Computed values

Calculations on orthorhombic Sn₂Sr₃O₇ (space group Cmcm, orthorhombic) with DFT-r2SCAN yield a volume of 14.3 Å³/atom. When Sn2Sr3O7 (Cmcm) is measured, the volume is 14.12 Å³/atom (diffraction).
With DFT-PBEsol, we obtain for Ba3B2As4 (space group P212121) a hole mass (harmonic mean over directions) of 1.373 m_e.
With DFT-PBE, we obtain for MnP-type ZrTe (space group Pnma, orthorhombic) a lattice constant a of 7.433 Å, a lattice constant b of 3.791 Å, a lattice constant c of 7.022 Å, a density of 7.346 g/cm³ and a mean distance to the nearest neighbour of 2.889 Å. Measurements on it find a = 7.391, b = 3.772, c = 6.943 Å (293 K, diffraction, on the paper's own axes).
With HSE06@PBE, we obtain for orthorhombic MoW₂O₉ (space group Cmmm, orthorhombic) ((010) biaxial strain, ε = -1.5%) a computed band gap of 1.88 eV.
Calculations on trigonal AlBN₂ (space group P3m1, trigonal) (at p = 4 GPa) with rev-vdW-DF2 yield a computed band gap of 0.18 eV.
With revTPSS, we obtain for monoclinic Bi₃Pt₂Sb (space group P2₁, monoclinic) a density of states within about 0.4 eV of the Fermi level of 0.326 states/eV per atom.
Calculations on orthorhombic NbTa₂P₃ (space group Pmc2₁, orthorhombic) with DFT-PBE yield a density of 9.316 g/cm³, a mean distance to the nearest neighbour of 2.489 Å, a lattice constant a of 3.190 Å, a lattice constant b of 9.156 Å, a lattice constant c of 6.685 Å and a mean distance from the P site to its 5 nearest neighbours of 2.568 Å.
Calculations on monoclinic GeSiN₂O (space group Cm, monoclinic) with HSE06@PBE yield a computed smallest direct gap of 4.926 eV.
With GFN1-xTB (tight binding), we obtain for orthorhombic Mo₃NbSe₈ (space group Pmm2, orthorhombic) (under uniaxial strain of -1.5% in the [001] direction) (remark: doubtful: it relaxed to a cell whose proportions differ from the given one's by over 8%) a volume of 19.0 Å³/atom.
With DFT-PBE, we obtain for cubic Zr₄C₃N (space group Pm3̄m, cubic) a volume of 12.8 Å³/atom.
With HSE06@PBE, we obtain for GeSi2N4 (space group Pm) a computed smallest direct gap of 5.169 eV.
Calculations on defect chalcopyrite HgGa2S4 (space group I-4) with PBE+D3(BJ) yield a computed smallest direct gap of 1.752 eV. Experimentally, HgGa2S4 (I-4) has a smallest direct gap of 2.84 eV (thiogallate, 300 K, optical).
Calculations on Ti3Si3N8 (space group Pm) with DFT-PBEsol yield a volume of 12.0 Å³/atom.
With DFT-PBEsol, we obtain for tetragonal SnNbSr₂O₆ (space group I4/m, tetragonal) a formation energy of -2.60 eV/atom.
With DFT-PBE, we obtain for rhombohedral ordered RbBa₁.₅Sr₁.₅ (space group R3m, rhombohedral) (same cell size and shape as Cs₂Ba₃Sr₃) a mean distance to the nearest neighbour of 4.410 Å and a mean distance from the Rb site to its 8 nearest neighbours of 4.432 Å.
With DFT (LDA), we obtain for hexagonal Sn (space group P6₃/mmc, hexagonal) a volume of 32.9 Å³/atom. In experiments on Sn (I41/amd), the volume is 27.06 Å³/atom (298 K, diffraction).
Calculations on a 2D sheet of ordered MoS₁.₅Se₀.₅ with DFT-PBE (remark: doubtful) yield an electron affinity of 4.40 eV.
Calculations on tetragonal MnTiSr₂O₆ (space group P4/mmm, tetragonal) with PET-OMat-S (machine-learned potential) (remark: not the ground state; without LO-TO splitting) yield a highest zone-center phonon of 656 cm-1.
Calculations on orthorhombic ordered In₀.₈Ga₀.₂P (space group Imm2, orthorhombic) with PET-OMAD-S (machine-learned potential) yield a volume of 24.3 Å³/atom.
With MACE-MPA-0 (machine-learned potential), we obtain for monoclinic Fe₃Ru₃La₂Si₄ (space group P2/m, monoclinic) (under uniaxial strain of -1.5% in the [010] direction) an energy relative to the unstrained cell of 1.007 meV/atom and a uniaxial stress, positive in tension of -1.244 GPa.
Calculations on Cu with DFT-PBEsol yield a density of states within about 0.2 eV of the Fermi level of 0.299 states/eV per atom, a mean Fermi velocity of 10.85 10⁵ m/s, a shear modulus (Hill average) of 60.07 GPa, a Young's modulus (Hill average) of 161.1 GPa, an elastic constant C11 of 209.2 GPa and an elastic constant C12 of 147.7 GPa. Experimentally, it has a shear modulus of 46 GPa (99.90% pure), a Young's modulus of 125 GPa (fcc, 298 K), a C11 of 168.4 GPa (fcc) and a C12 of 121.4 GPa (fcc).
With DFT-PBE, we obtain for rhombohedral PbMgSSe (space group R3m, rhombohedral) a volume of 23.8 Å³/atom.
With MACE-MPA-0+D3(BJ) (machine-learned potential), we obtain for tetragonal ordered In₀.₂₅Ga₀.₂₅Al₀.₅P (space group P4̄m2, tetragonal) a shear modulus (Hill average) of 40.07 GPa, a Young's modulus (Hill average) of 104.7 GPa, an elastic constant C11 of 156.2 GPa, an elastic constant C12 of 41.08 GPa, an elastic constant C13 of 73.69 GPa and an elastic constant C33 of 122.6 GPa.
Calculations on trigonal PtVSe₄ (space group P3̄m1, trigonal) (same cell size and shape as SnPtSe₄) with optB88-vdW yield a density of states within about 0.2 eV of the Fermi level of 0.623 states/eV per atom, a spin polarisation near the Fermi level of 79.85 % and a largest spin moment on one atom of 1.588 μB.